Computed values

[vdW-DF3-opt2] TaW5Mo6 (space group Immm) (remark: doubtful: it includes the strain energy of another functional's geometry): energy of formation = -0.06 eV/atom
[DFT (r2SCAN)] Sc4Ir2Pt (space group R-3m): energy of formation = -1.11 eV/atom
[DFT-PBEsol] SnCd3S4 (space group I-42m): energy of formation = -0.49 eV/atom
[r²SCAN+rVV10] IrRuPt8Ni2Si8 (space group Pm) (remark: doubtful: it includes the strain energy of another functional's geometry): energy of formation = -0.58 eV/atom
[DFT-PBEsol] MnPd4Pt (space group C2/m) (remark: not the ground state): energy of formation = -0.14 eV/atom
[DFT (r2SCAN)] FeCoPI (space group Pmm2) (remark: doubtful: it includes the strain energy of another functional's geometry): energy of formation = 0.13 eV/atom
[optB86b-vdW] Y4SbBi3 (space group P2/c) (remark: doubtful: it includes the strain energy of another functional's geometry): energy of formation = -1.03 eV/atom
[DFT-PBEsol] Zr4RuRh3 (space group Amm2): energy of formation = -0.75 eV/atom
[SCAN] CsKS (space group Pnma): energy of formation = -1.28 eV/atom
[DFT (r2SCAN)] ordered LiTiPtAl0.75Ga0.25 (space group I4mm): energy of formation = -0.58 eV/atom
[DFT (r2SCAN)] zirconium ditelluride (ZrTe2) (space group C2/m): energy of formation = -0.96 eV/atom; vs experimental value: ZrTe2 (P-3m1): formation enthalpy -294.1 kJ/mol (powder, 298.15 K, fluorine combustion calorimetry)
[SevenNet-l3i5 (machine-learned potential)] Pd4InGa5 (space group Cm): energy of formation = -0.52 eV/atom
[AM05] Y3CuZnAg (space group I4/mmm) (remark: doubtful: it includes the strain energy of another functional's geometry): energy of formation = -0.27 eV/atom
[r²SCAN+D3(BJ)-ATM] NbOBr2 (space group C2), sheet, 1 layer: energy of formation = -1.86 eV/atom
[hybrid DFT (HSE06)] orthorhombic TlO4Cl: energy of formation = -0.25 eV/atom; vs experimental value: formation enthalpy -138 kJ/mol (orthorhombic, 298 K)
[DFT (r2SCAN)] ordered Sr0.5Ca0.5TiF6 (space group R-3m): energy of formation = -3.88 eV/atom
[mBEEF] Y6IrRhO14 (space group C2) (remark: doubtful: it includes the strain energy of another functional's geometry): energy of formation = -2.94 eV/atom
[DFT (r2SCAN)] MgHf5Ni6 (space group Immm): energy of formation = -0.41 eV/atom
[DFT (r2SCAN)] Hf2Co2Zn (space group Immm): energy of formation = -0.28 eV/atom
[DFT (r2SCAN)] La5As4Sb (space group C2/m) (remark: doubtful: it includes the strain energy of another functional's geometry): energy of formation = -1.77 eV/atom
[DFT-PBEsol] Nb2AlCo5 (space group C222): energy of formation = -0.21 eV/atom
[SCAN] ordered Hf0.5Ti0.5Si0.5Ge0.5O4 (space group Imm2): energy of formation = -2.92 eV/atom
[DFT-PBEsol] Al6NP3As2 (space group Pm): energy of formation = -0.53 eV/atom
[BEEF-vdW] Ti3Ge (space group Cmcm) (remark: doubtful: it includes the strain energy of another functional's geometry): energy of formation = -0.41 eV/atom